First-principles data

Compound, Symmetry, Case, Method, Result, experiment
β-Ti3Au, Pm-3n, "Pt incorporated on the Ti sublattice, sublattice concentration 1/24", r²SCAN, a-axis lattice constant 5.077 Å; average bond length at the dopant site (14 nearest neighbors) 2.945 Å; ΔV_atom/V_atom -0.388 %, -
low-cristobalite beryllium difluoride, -, -, HSE06, a-axis lattice constant 4.843 Å; unit cell dimension c 6.687 Å, -
CrMnFeGa, F-43m, "W substituting for Mn, 1 in 8", PBEsol, a-axis lattice constant 5.655 Å; average bond length at the dopant site (8 nearest neighbors) 2.524 Å; ΔV_atom/V_atom 1.977 %, -
monoclinic Ta3Mo5C4N4, Cm, -, r²SCAN, a-axis lattice constant 10.09 Å; b lattice parameter 5.862 Å; unit cell dimension c 5.722 Å, -
monoclinic In2Ga3N3As2, Cm, -, r²SCAN, a-axis lattice constant 11.95 Å; b lattice parameter 3.616 Å; unit cell dimension c 8.996 Å; density 6.220 g/cm³; mean nearest-neighbour distance 2.106 Å; β (conventional cell) 120.0 deg, -
trigonal NbTi5C6, P-3m1, "Mg incorporated on the Ti sublattice (site 1 of 3), sublattice concentration 1/20", r²SCAN, a-axis lattice constant 3.092 Å; unit cell dimension c 15.06 Å; average bond length at the dopant site (6 nearest neighbors) 2.246 Å; ΔV_atom/V_atom 0.591 %, -
monoclinic CaGa4O7, C2/c, "Ru incorporated on the Ga sublattice (site 2 of 2), sublattice concentration 1/16", HSE06, a-axis lattice constant 13.16 Å; b lattice parameter 9.127 Å; unit cell dimension c 5.661 Å; average bond length at the dopant site (4 nearest neighbors) 1.950 Å; ΔV_atom/V_atom 0.791 %, -
Nb3NiS6, P6322, -, r²SCAN, a-axis lattice constant 5.801 Å; unit cell dimension c 11.97 Å, "a = 5.746, c = 11.866 Å (single crystal, 294 K, synchrotron single-crystal X-ray diffraction)"
cubic CePt3B, Pm-3m, -, PBEsol, a-axis lattice constant 4.333 Å; density 15.02 g/cm³; mean nearest-neighbour distance 2.346 Å; average distance between Pt and its 2 nearest neighbours 2.167 Å, -
InSiTe3, P-31m, "Ru substituting for In, 1 in 6", r2SCAN+rVV10, a-axis lattice constant 7.026 Å; unit cell dimension c 7.160 Å; average bond length at the dopant site (6 nearest neighbors) 2.715 Å; ΔV_atom/V_atom -2.502 %, -
trigonal CuAl5, P-3m1, -, r²SCAN, a-axis lattice constant 2.806 Å; unit cell dimension c 13.25 Å, -
tetragonal Cu2MnSiS4, I-42m, -, r²SCAN, a-axis lattice constant 5.349 Å; unit cell dimension c 10.26 Å, -